{"compound": "FeMo5Co intermetallic", "space_group": "#38", "method": "EAM (force field)", "remark": "doubtful: the cell and its end members may not have kept one structure", "ΔE_mix vs. I4/mmm Fe6Co and I4/mmm Mo6Co [meV atom⁻¹]": -17.67}
{"compound": "Sc8SnSb5", "space_group": "I-4", "system": "Pb substituting for Sb (site 1 of 2), 1 in 10", "method": "TM", "remark": "doubtful: it includes the strain energy of another functional's geometry", "ΔE_sub [eV]": 1.21}
{"compound": "MgCd3O4 (magnesium cadmium oxide)", "space_group": "#65", "system": "neutral magnesium vacancy, 32-atom cell, from the pure elements", "method": "PBEsol", "E_f [eV]": 6.60}
{"compound": "GdIr2Si2", "space_group": "I4/mmm", "method": "PBEsol", "remark": "not the ground state", "unit-cell parameter a [Å]": 4.046, "c-axis lattice parameter [Å]": 9.954, "measured": "a = 4.06, c = 9.93 Å (X-ray diffraction)"}
{"compound": "Hf4TiZn5 intermetallic", "space_group": "#123", "method": "HSE06", "calculated Eg [eV]": 0.00}
{"compound": "AuCu7Sn8 intermetallic", "space_group": "#10", "system": "neutral copper vacancy (site 2 of 5), 32-atom cell, from the pure elements", "method": "HSE06", "remark": "doubtful: it includes the strain energy of another functional's geometry", "E_f [eV]": 0.46}
{"compound": "Cu2PS4", "space_group": "#121", "system": "phosphorus-site arsenic, 1 in 8", "method": "r²SCAN", "electronic DOS in a window of about ±0.4 eV centered on the Fermi energy [states/eV per atom]": 0.698}
{"compound": "PdSn2 intermetallic", "space_group": "#225", "system": "neutral interstitial oxygen atom, 24-atom cell", "method": "PBEsol", "electronic DOS in a window of about ±0.4 eV centered on the Fermi energy [states/eV per atom]": 0.383}